DFT results

Ba2RhTaO6 (P63/mmc), at 600 K by DFT (r2SCAN) => lattice contribution to the thermal conductivity parallel to a 2.8 W/(m·K), lattice thermal conductivity along the b axis 2.8 W/(m·K), lattice part of the thermal conductivity along c 2.5 W/(m·K)
ferroelectric LiTaO3, at T = 300 K by DFT (r2SCAN) => lattice contribution to the thermal conductivity parallel to a 5.9 W/(m·K), lattice thermal conductivity along the b axis 5.9 W/(m·K), lattice part of the thermal conductivity along c 8.2 W/(m·K) [measured: thermal conductivity 4.2 W/(m K) (single crystal)]
Sr2MnZrS5 (Cmc21), at 300 K by DFT (r2SCAN) => lattice contribution to the thermal conductivity parallel to a 2.5 W/(m·K), lattice thermal conductivity along the b axis 0.99 W/(m·K), lattice part of the thermal conductivity along c 0.89 W/(m·K)
xenotime YbPO4, at T = 300 K by DFT (r2SCAN) => lattice contribution to the thermal conductivity parallel to a 11 W/(m·K), lattice thermal conductivity along the b axis 11 W/(m·K), lattice part of the thermal conductivity along c 15 W/(m·K) [measured: thermal conductivity 11.71 W/(m K) (polycrystal, 98% dense, 293 K, from thermal diffusivity and specific heat)]
Cu2HfTe3 (C2/m), at T = 600 K by DFT (r2SCAN) => lattice contribution to the thermal conductivity parallel to a 1.0 W/(m·K), lattice thermal conductivity along the b axis 1.7 W/(m·K), lattice part of the thermal conductivity along c 0.82 W/(m·K)
Nd3UO6Cl3 (P6_3/m), at T = 300 K by DFT (r2SCAN) => κph 1.5 W/(m·K), lattice thermal conductivity κl in the absence of isotopic disorder 1.6 W/(m·K), lattice thermal conductivity at a grain size of 100 nm 1.3 W/(m·K), lattice heat diffusivity 0.71 mm²/s, heat capacity at constant volume (Cv) 2.16 MJ/(m³ K), heat-capacity-weighted anharmonic phonon linewidth as a percentage of frequency 3.3
GaTe (R3m), at T = 300 K by r²SCAN+rVV10 => κph 12 W/(m·K), lattice thermal conductivity κl in the absence of isotopic disorder 12 W/(m·K), lattice thermal conductivity at a grain size of 100 nm 5.7 W/(m·K), lattice heat diffusivity 9.1 mm²/s, heat capacity at constant volume (Cv) 1.31 MJ/(m³ K), heat-capacity-weighted anharmonic phonon linewidth as a percentage of frequency 0.64 [measured: GaTe (C2/m): thermal conductivity 8 W/(m K) (single crystal, 300 K, laser flash)]
La4Ge3S12 (R3c), at T = 300 K by DFT (r2SCAN) => κph 0.56 W/(m·K), lattice thermal conductivity κl in the absence of isotopic disorder 0.56 W/(m·K), lattice thermal conductivity at a grain size of 100 nm 0.51 W/(m·K), lattice heat diffusivity 0.35 mm²/s, heat capacity at constant volume (Cv) 1.58 MJ/(m³ K), heat-capacity-weighted anharmonic phonon linewidth as a percentage of frequency 3.6
KNaLaNbO5 (P4/nmm), at T = 300 K by DFT (r2SCAN) => κph 2.8 W/(m·K), lattice thermal conductivity κl in the absence of isotopic disorder 2.8 W/(m·K), lattice thermal conductivity at a grain size of 100 nm 2.1 W/(m·K), lattice heat diffusivity 1.3 mm²/s, heat capacity at constant volume (Cv) 2.19 MJ/(m³ K), heat-capacity-weighted anharmonic phonon linewidth as a percentage of frequency 4.4
Er3O2F5 (Pnma), at 600 K by DFT (r2SCAN) => lattice contribution to the thermal conductivity parallel to a 1.8 W/(m·K), lattice thermal conductivity along the b axis 1.3 W/(m·K), lattice part of the thermal conductivity along c 1.4 W/(m·K)
La2Te4O11 (C2/c), at T = 600 K by DFT (r2SCAN) => κph 1.0 W/(m·K), lattice thermal conductivity κl in the absence of isotopic disorder 1.0 W/(m·K), lattice thermal conductivity at a grain size of 100 nm 0.98 W/(m·K), lattice heat diffusivity 0.44 mm²/s, heat capacity at constant volume (Cv) 2.41 MJ/(m³ K), heat-capacity-weighted anharmonic phonon linewidth as a percentage of frequency 7.3
CsK2AuO2 (Pnma), at 300 K by DFT (r2SCAN) => lattice contribution to the thermal conductivity parallel to a 0.89 W/(m·K), lattice thermal conductivity along the b axis 0.83 W/(m·K), lattice part of the thermal conductivity along c 0.85 W/(m·K)
Sr4MgFe2O6S2 (P-4m2), at T = 600 K by DFT (r2SCAN) => κph 2.4 W/(m·K), lattice thermal conductivity κl in the absence of isotopic disorder 2.4 W/(m·K), lattice thermal conductivity at a grain size of 100 nm 2.1 W/(m·K), lattice heat diffusivity 0.98 mm²/s, heat capacity at constant volume (Cv) 2.46 MJ/(m³ K), heat-capacity-weighted anharmonic phonon linewidth as a percentage of frequency 5.4
chalcopyrite MgGeSb2, at T = 300 K by r²SCAN+rVV10 => lattice contribution to the thermal conductivity parallel to a 8.0 W/(m·K), lattice thermal conductivity along the b axis 8.0 W/(m·K), lattice part of the thermal conductivity along c 8.1 W/(m·K)
SbSBr (Pnma), at 300 K by r²SCAN+rVV10 => κph 1.3 W/(m·K), lattice thermal conductivity κl in the absence of isotopic disorder 1.3 W/(m·K), lattice thermal conductivity at a grain size of 100 nm 1.1 W/(m·K), lattice heat diffusivity 0.91 mm²/s, heat capacity at constant volume (Cv) 1.46 MJ/(m³ K), heat-capacity-weighted anharmonic phonon linewidth as a percentage of frequency 5.3
GeSbP (Pm), at T = 300 K by r²SCAN+rVV10 => lattice contribution to the thermal conductivity parallel to a 7.1 W/(m·K), lattice thermal conductivity along the b axis 19 W/(m·K), lattice part of the thermal conductivity along c 6.0 W/(m·K)